First-principles data

With LDA, we obtain for YScAlN₃ (space group P3m1) a calculated E_g (direct) of 1.442 eV. With PBE0@PBE, we obtain for CaHfO₂S (space group P4/mmm) (at p = 9 GPa) a calculated E_g (direct) of 4.773 eV. With r²SCAN, we obtain for TiPtNi₂Si₄ (space group Pm) (biaxial ε_∥ = +1.6%, (001) plane) an average DOS within approximately ±0.2 eV of the Fermi level of 0.322 states/eV per atom. Calculations on a sheet of Sn2GeCdO4 with PBEsol (remark: without LO-TO splitting) yield a highest-frequency Γ mode without LO–TO splitting of 525 cm^-1. With LDA, we obtain for NiCu2 (space group Fm-3m) (on the lattice of NiPt2) a min. optical phonon freq. at Γ (imag. as negative) of 128.6 cm^-1. With PBE+D3(BJ), we obtain for Bi₂Sb₂SeTe₅ (space group Cm) (uniaxial strain ε = +1.5% along [010]) a strain energy per atom of 1.110 meV atom⁻¹ and a uniaxial stress (tension positive) of 0.747 GPa. With LDA, we obtain for Li₃Ni₂SbO₆ (space group C2/m) a total magnetic moment per atom of 0.33 μB/atom. Calculations on BaSrF₄ (space group R3̄m) with PBEsol yield an average volume per atom of 17.6 Å³/atom. Calculations on InAlN₂ (space group R3m) (uniaxial strain ε = +0.8% along [0001]) with PBE yield a m_e* of 0.10 mₑ. Calculations on AuBiTeSe (space group R3m) with PBE yield an average DOS within approximately ±0.2 eV of the Fermi level of 0.311 states/eV per atom and a Fermi-surface average of v_F of 6.863 10⁵ m/s. Calculations on CaTa2O6 (space group P42/mnm) (+1.6% biaxial strain in the (100) plane) with PBE yield a mean in-plane stress σ_∥ (positive = tensile) of 4.346 GPa. With r²SCAN, we obtain for Nb₂Cr₂CN (space group P4mm) (-2.25% biaxial strain parallel to (001), zero out-of-plane strain) a mean nearest-neighbor separation of 2.062 angstrom, a minimum distance from N to its nearest neighbors of 2.016 angstrom and a longest N–neighbour distance in the first coordination sphere of 2.308 angstrom. Calculations on pyrite IrSe₂ with PBE yield an average DOS within approximately ±0.4 eV of the Fermi level of 0.698 states/eV per atom. With PBEsol, we obtain for Y2TaNbO8 (space group C2) (+1.2% uniaxial strain along [100]) an average volume per atom of 12.1 Å³/atom. With PBEsol, we obtain for C15 MgZn₂ (space group Fd3̄m) (initial structure: Fd-3m) (remark: doubtful) a total-energy difference E − E_P63/mmc of 1.04 meV atom⁻¹. Calculations on CsSe₂O₆ (space group Fd3̄m) with PBE yield a K_0 of 109 GPa. Calculations on bcc Bi with RPBE yield a calculated bandgap of 0.00 eV. As measured, Bi (phase not stated) has a band gap of 0.8 eV (monolayer, planar honeycomb bonded to SiC(0001), topologically nontrivial gap). Calculations on CuSe (space group Fm-3m) with PBE yield an average DOS within approximately ±0.2 eV of the Fermi level of 0.493 states/eV per atom and a Fermi-surface average of v_F of 8.530 10⁵ m/s. Calculations on MoVS₃Te (space group P3m1) (biaxial ε_∥ = +2.4%, (0001) plane) with PBE+D3(BJ) yield a total magnetic moment per atom of 0.11 μB/atom. Calculations on Be (space group P6₃/mmc) with PW91 yield an average DOS within approximately ±0.2 eV of the Fermi level of 0.059 states/eV per atom. Calculations on CoPt₂RuSi₄ (space group Pm) with PBEsol yield a total magnetic moment per atom of 0.02 μB/atom. With PBE, we obtain for ZrMoN₂ (space group R3̄m) (uniaxial strain ε = +1.5% along [11̄00]) an average DOS within approximately ±0.2 eV of the Fermi level of 0.562 states/eV per atom, a Fermi-surface average of v_F of 4.468 10⁵ m/s, a strain energy per atom of 1.885 meV atom⁻¹ and a uniaxial stress (tension positive) of 3.463 GPa. With SevenNet-0 (machine-learned potential), we obtain for 10H-ZnS (space group P6₃mc) (uniaxial strain ε = +2.4% along [0001]) a strain energy per atom of 3.773 meV atom⁻¹ and a uniaxial stress (tension positive) of 2.505 GPa. Calculations on anatase-type ZrO₂ with SevenNet-l3i5 (machine-learned potential) yield a total energy relative to the CaF₂-type structure of -55.01 meV atom⁻¹. Calculations on SnZnO₂ (space group P4mm) (at p = 3 GPa) with r2SCAN+rVV10 yield a m_e* of 0.43 mₑ. Calculations on SnPtS₂Se₂ (space group P2/m) with PBE+D3(BJ) yield an E_form of -0.45 eV/atom. With rSCAN, we obtain for LaMn₂Ge₂ (space group I4/mmm) an average DOS within approximately ±0.2 eV of the Fermi level of 0.769 states/eV per atom, an electron spin polarization in an energy window around E_F of -9.43 % and a maximum spin magnetic moment on a single atom of 3.319 Bohr magnetons. As measured, LaMn2Ge2 (I4/mmm) has an ordered moment of 3.13 μB (for Mn, roughly, the total of in-plane spiral and ferromagnetic components, at 28 K, by neutron diffraction, on a powder). With AM05, we obtain for MgYAuPb (space group F-43m) an average volume per atom of 22.7 Å³/atom. Calculations on LiMnPO4 (space group R-3) with PBEsol (remark: not the ground state) yield an E_form of -2.09 eV/atom. With r²SCAN, we obtain for an ultrathin sheet of Bi₂S₃ (keeping the Bi₂Se₃ lattice) a valence band maximum below the vacuum level of 6.75 eV. With GFN1-xTB (tight binding), we obtain for TiS₂ (space group Pa3̄) an average volume per atom of 16.5 Å³/atom. In experiments on TiS2 (C2/m), the volume is 39.12 Å³/atom (diffraction). With PBE, we obtain for 4H-Ge (space group P6₃/mmc) (biaxial ε_∥ = +1.2%, (0001) plane) a min. optical phonon freq. at Γ (imag. as negative) of 46.33 cm^-1.